Simulation summary

Crystal & Space group & Case & experiment & Method & Result \\
\hline
Bi2AsTe3 & P-3m1 & - & - & rev-vdW-DF2 & formation enthalpy 0.00 eV per atom \\
cadmium(II) sulfide & P63mc, No. 186 & - & CdS (F-43m): volume 24.81 Å³/atom (diffraction) & DFT (r2SCAN) & cell volume per atom 25.4 A^3/atom \\
cerium hexaboride & Pm-3m, No. 221 & - & C11 473 GPa (CsCl-type), C12 16 GPa (single crystal, 200 K, ultrasonic), C44 81 GPa (CsCl-type), ordered moment 0.7 μB (CaB6 type, for Ce, 1.3 K) & DFT (PBE) & GH 118.5 GPa; Young's modulus E in the Hill approximation 288.8 GPa; elastic constant C11 482.6 GPa; elastic constant C12 15.13 GPa; elastic constant C44 72.44 GPa; maximum site-projected spin moment 0.687 Bohr magnetons \\
Co1 Fe1 Mn2 & Immm, No. 71 & biaxially strained by +2.4% in the (001) plane, cell otherwise fixed & - & DFT (PBEsol) & mean nearest-neighbour (NN) spacing 2.430 Å; shortest Fe nearest-neighbour distance 2.426 Å; largest Fe–ligand distance in the first coordination shell 2.456 Å \\
Ga1 Se1 Te1 Tl1 & Fmmm, No. 69 & - & - & DFT (PBE) & cell volume per atom 30.1 A^3/atom \\
Cd2 S1 Se1 & P3m1, No. 156 & lattice parameters set to Hg2SSe values & - & PBEsol+U & calculated Eg 0.60 eV \\
Ag1 Cl3 Li2 & Immm, No. 71 & biaxial ε∥ = +2.4%, (100) plane & - & DFT (PBE) & calculated minimum vertical band gap 3.481 eV \\
O8 Si2 Ta1 Y1 & I-4m2, No. 119 & - & - & DFT (PBE) & cell volume per atom 11.3 A^3/atom \\